{"compound": "AlGaSb2", "space_group": "P-4m2", "method": "DFT (PBEsol)", "bulk modulus [GPa]": 53}
{"compound": "AuAg2Sn", "space_group": "P-6m2, hexagonal", "method": "DFT (PBEsol)", "bulk modulus [GPa]": 98}
{"compound": "delta-HAlO2", "space_group": "Pmn2_1, orthorhombic", "system": "+3% (001) biaxial strain", "method": "DFT (PBEsol)", "bulk modulus [GPa]": 144, "measured": "unstrained HAlO2 (Pmn21): bulk modulus 152 GPa (powder, static compression)"}
{"compound": "PbF2", "space_group": "Fm-3m", "system": "at 20 GPa", "method": "DFT (PBEsol)", "bulk modulus [GPa]": 163, "measured": "PbF2 (fluorite, Fm-3m) at ambient pressure: bulk modulus 60.17 GPa (single crystal, 298 K, adiabatic, resonance)"}
{"compound": "4H-Ag", "space_group": "P63/mmc", "method": "PET-OMat-S (machine-learned potential)", "bulk modulus [GPa]": 88, "measured": "Ag (Fm-3m): bulk modulus 101 GPa"}
{"compound": "α-Ga2O3", "space_group": "R-3c", "system": "at 3 GPa", "method": "DFT (PBEsol)", "bulk modulus [GPa]": 232, "measured": "Ga2O3 (R-3c) at ambient pressure: bulk modulus 220 GPa (powder, synchrotron X-ray diffraction in a diamond-anvil cell)"}
{"compound": "Cs3KH4", "space_group": "Pm-3m", "method": "DFT (PBEsol)", "bulk modulus [GPa]": 11}
{"compound": "B2NP", "space_group": "P3m1, trigonal", "system": "uniaxial strain ε = +0.8% along [1-100]", "method": "DFT (PBEsol)", "bulk modulus [GPa]": 219}
{"compound": "HfTa3B8", "space_group": "P6/mmm, hexagonal", "method": "PET-OMAD-S (machine-learned potential)", "bulk modulus [GPa]": 262}
{"compound": "BaAlGa", "space_group": "P-6m2, hexagonal", "method": "r2SCAN meta-GGA", "bulk modulus [GPa]": 40}
{"compound": "rock salt KF", "method": "DFT (PBEsol)", "bulk modulus [GPa]": 34, "measured": "bulk modulus 30.5 GPa (rocksalt, 293 K)"}
{"compound": "ordered Si0.5Ge0.5", "space_group": "P-6m2, hexagonal", "system": "-3.6% (10-10) biaxial strain", "method": "DFT (PBEsol)", "bulk modulus [GPa]": 101}
{"compound": "body-centered tetragonal In", "system": "external pressure of 2 GPa", "method": "PET-OMAD-S (machine-learned potential)", "bulk modulus [GPa]": 53, "measured": "In (I4/mmm) at ambient pressure: bulk modulus 39.6 GPa (isothermal)"}
{"compound": "ScAu2", "space_group": "I4/mmm, tetragonal", "method": "CHGNet 0.3.0 (machine-learned potential)", "bulk modulus [GPa]": 91}
{"compound": "NiRuAl2", "space_group": "Fm-3m, cubic", "method": "DFT (PBEsol)", "bulk modulus [GPa]": 196}
{"compound": "NbTa2C3", "space_group": "I4/mmm, tetragonal", "method": "PET-OMat-S (machine-learned potential)", "bulk modulus [GPa]": 304}
{"compound": "Mg4Ag4BiSb3", "space_group": "P-43m, cubic", "method": "DFT (PBEsol)", "bulk modulus [GPa]": 65}
{"compound": "α-Ta2C", "space_group": "P-3m1", "system": "at 3 GPa", "method": "PET-OMAD-S (machine-learned potential)", "bulk modulus [GPa]": 246}
{"compound": "Ga2SbP", "space_group": "P-4m2", "method": "DFT (PBEsol)", "bulk modulus [GPa]": 65}
{"compound": "zinc blende BeS", "method": "DFT (PBEsol)", "bulk modulus [GPa]": 97, "measured": "bulk modulus 105 GPa"}
{"compound": "zinc-blende GaSb", "space_group": "F-43m", "system": "+1% uniaxial strain along [001]", "method": "DFT (PBEsol)", "bulk modulus [GPa]": 50, "measured": "unstrained GaSb (zincblende, F-43m): bulk modulus 57 GPa"}
{"compound": "SrSn3Te4", "space_group": "Pm-3m, cubic", "method": "DFT-LDA", "bulk modulus [GPa]": 49}
{"compound": "zinc blende ZnS", "space_group": "F-43m, cubic", "method": "AM05", "bulk modulus [GPa]": 75, "measured": "bulk modulus 76.9 GPa (zincblende, experimental value quoted from literature)"}
{"compound": "SnB3", "space_group": "R-3m, rhombohedral", "method": "r2SCAN meta-GGA", "bulk modulus [GPa]": 134}
{"compound": "Na3As-type Li3P", "method": "PET-OMAD-S (machine-learned potential)", "bulk modulus [GPa]": 40, "measured": "bulk modulus 30 GPa (hexagonal Na3As-type, powder, 300 K, XRD pressure-volume data)"}
{"compound": "NbZrN2", "space_group": "P4/nmm, tetragonal", "method": "SevenNet-0 (machine-learned potential)", "bulk modulus [GPa]": 268}
{"compound": "rock salt ScSb", "space_group": "Fm-3m, cubic", "method": "r2SCAN meta-GGA", "bulk modulus [GPa]": 71, "measured": "bulk modulus 58 GPa (powder, synchrotron X-ray diffraction under pressure)"}
{"compound": "LiPtGa2", "space_group": "Fm-3m, cubic", "method": "DFT (PBEsol)", "bulk modulus [GPa]": 119}
{"compound": "SiC", "space_group": "P3m1, trigonal", "system": "+1.5% (0001) biaxial strain", "method": "DFT (PBEsol)", "bulk modulus [GPa]": 186, "measured": "unstrained SiC (phase not stated): bulk modulus 221 GPa"}
{"compound": "Be", "space_group": "P63/mmc", "system": "at 3 GPa", "method": "PET-OMAD-S (machine-learned potential)", "bulk modulus [GPa]": 133, "measured": "Be (hcp, P63/mmc) at ambient pressure: bulk modulus 114 GPa (single crystal, 300 K, single-crystal XRD under compression)"}
{"compound": "CaAgTeF", "space_group": "P4/nmm, tetragonal", "method": "PET-OMAD-S (machine-learned potential)", "bulk modulus [GPa]": 58}
{"compound": "ScYAl2N4", "space_group": "R3m, rhombohedral", "method": "PET-MAD-S 1.6 (machine-learned potential)", "bulk modulus [GPa]": 201}